Calculated properties

1. YNiGa in Pnma: r2SCAN meta-GGA E_form -0.66 eV atom⁻¹
2. Hf3RhPd2Al3 in P-62m: r2SCAN meta-GGA E_form -0.80 eV atom⁻¹
3. CsAgPuS3 in Cmcm: r2SCAN+rVV10 E_form -1.44 eV atom⁻¹
4. Li7RhO6 in R3, no. 146: r2SCAN meta-GGA E_form -1.73 eV atom⁻¹
5. LiSr2YTe4 in P2/m, no. 10: r2SCAN+rVV10 E_form -1.74 eV atom⁻¹
6. MnCoIrSi in F-43m, no. 216: r2SCAN meta-GGA E_form -0.57 eV atom⁻¹
7. CsPmCdTe3 in Cmcm: r2SCAN+rVV10 E_form -1.32 eV atom⁻¹
8. Cs5TcO4F2 in Amm2: r2SCAN+rVV10 E_form -2.13 eV atom⁻¹
9. lithium cobalt arsenate in P21/m, no. 11: r2SCAN+U E_form -1.71 eV atom⁻¹
10. WMoIrPt in Pmmm, no. 47: r2SCAN meta-GGA E_form -0.28 eV atom⁻¹
11. FeRuRhSi in F-43m, no. 216: r2SCAN meta-GGA E_form -0.52 eV atom⁻¹
12. LiMnGaF6 in P-31c, no. 163: r2SCAN+U E_form -3.02 eV atom⁻¹
13. Ta8VC4S8 in R-3m, no. 166: r2SCAN meta-GGA E_form -1.09 eV atom⁻¹
14. Cs2Ce2PuS6 in C2/m: r2SCAN+rVV10 E_form -2.05 eV atom⁻¹
15. Sc5Ge2Bi in I4/mcm, no. 140: r2SCAN meta-GGA E_form -0.81 eV atom⁻¹
16. perovskite potassium vanadium trifluoride in Pm-3m, no. 221: r2SCAN+U E_form -3.07 eV atom⁻¹
17. HfPtSi in Pnma, no. 62: r2SCAN meta-GGA E_form -1.16 eV atom⁻¹
18. Li6Pd2O7 in P-1, no. 2: r2SCAN meta-GGA E_form -1.50 eV atom⁻¹
19. Ca3Au4Al2 in C2/m, no. 12: r2SCAN meta-GGA E_form -0.77 eV atom⁻¹
20. Ca2RhPtSn4 in Amm2: r2SCAN meta-GGA E_form -0.74 eV atom⁻¹
21. HfTiC in P3m1, no. 156: r2SCAN meta-GGA E_form -0.68 eV atom⁻¹
22. Cr5Rh6Pd in Immm, no. 71: r2SCAN meta-GGA E_form -0.14 eV atom⁻¹
23. Rb3B6O10Br in R3m, no. 160: r2SCAN meta-GGA E_form -2.52 eV atom⁻¹
24. Cs2Ag2PbF6 in C2/m: r2SCAN meta-GGA E_form -2.13 eV atom⁻¹
25. LaRuRhSi2 in I-4m2: r2SCAN meta-GGA E_form -1.06 eV atom⁻¹
26. 36H-silicon carbide in P3m1, no. 156: r2SCAN meta-GGA E_form -0.30 eV atom⁻¹; vs experimental value: SiC (β, F-43m): formation enthalpy -65 kJ/mol (298.15 K)
27. LiMn2O4 in C2/m: r2SCAN+U E_form -2.07 eV atom⁻¹; vs experimental value: LiMn2O4 (Fd-3m): formation enthalpy -1381 kJ/mol (298 K)
28. Sr5V3O12Br in P63/m, no. 176: r2SCAN meta-GGA E_form -3.10 eV atom⁻¹
29. Mn2RhIr in I4/mmm: r2SCAN meta-GGA E_form -0.44 eV atom⁻¹
30. LiMnP in P4/nmm, no. 129: r2SCAN meta-GGA E_form -0.76 eV atom⁻¹
31. MgPdAl in Pnma: r2SCAN meta-GGA E_form -0.64 eV atom⁻¹
32. PbBi2Te2S2 in R-3m, no. 166: r2SCAN+rVV10 E_form -0.43 eV atom⁻¹